First-principles data

compound, space group, case, method, remark, calculated band gap [eV], lab value
As2Ni4Zr, P42/mnm, -1% equibiaxial strain in (001), LDA, -, 0.00, -
anatase TiO2, I41/amd, -, revPBE, -, 2.17, band gap 3.3 eV (anatase)
Ag2Se4SiZn, C2, I-4 atomic arrangement, r2SCAN+D3(BJ), -, 1.22, -
CaTe, F-43m, -, HSE06@PBE, -, 3.85, CaTe (Fm-3m): optical gap 4.1 eV
NaAuBr3, C2/m, +1.12% shear strain between [001] and [010], HSE06, -, 0.84, -
LaYAl2S6, R32, -, HSE06@PBE, -, 2.38, -
PbSe, -, "sheet, -1% uniaxial strain in its plane, at right angles to a shortest lattice vector", rVV10, -, 1.10, -
platinum(II) sulfide, P42/m, same cell size and shape as PdS, RPBE, doubtful: the gap is so narrow that the bands may be crossed or inverted, 0.06, "unstrained PtS (P42/mmc): optical gap 0.8 eV (300 K, direct)"
GeSiO4, C2, at 12 GPa, PBE+D3, -, 4.33, -
FeBr2, -, "sheet, +2% biaxial strain in its plane", HSE06, "doubtful: the run may have ended in a false, metastable or unconverged electronic or spin state", 0.00, -
CdCl6Ge2, P-3m1, -, HSE06@PBE, -, 3.53, -
ordered Sn0.5Si0.5, P21, -, r2SCAN, -, 0.35, -
face-centered cubic tungsten, -, -, SCAN, -, 0.00, "W (phase not stated): band gap 0 eV (a metal, no gap)"
Li2PbGeS4, I-4, "-3% biaxial strain in the (001) plane, other dimensions held", HSE06, -, 1.94, unstrained Li2PbGeS4 (I-42m): band gap 2.41 eV
ordered Sc0.5Ga0.5N, P3m1, same cell size and shape as InGaN2, HSE06, -, 3.21, -
S2Se4Sn3, C2/m, ordered C2/m structure with 33% unlike-atom pairs, PBE+D3(BJ), -, 0.49, -
alpha-magnesium chloride, -, -, HSEsol, -, 6.63, band gap 9.2 eV
Al3P2As, P3m1, -, HSE06@PBE, -, 2.04, -
ordered NiGe0.5Si0.5, Pmn21, +3% axial strain along [100] at fixed cross-section, PBE, -, 0.00, -
cubic diamond (carbon), -, -, r2SCAN, -, 4.33, band gap 5.5 eV (diamond)
MoNaOS, R3m, -, PBEsol, -, 0.00, -
MoSnS2Se2, P3m1, -, PBE0, -, 0.00, -
Pt3S2Se3Te, -, "free-standing 2D crystal, biaxial strain ε∥ = +2%", PBE0@PBE, -, 2.43, -
In2Al8P5Sb5, Cm, +1.5% uniaxial strain along [010], HSE06@PBE, -, 1.19, -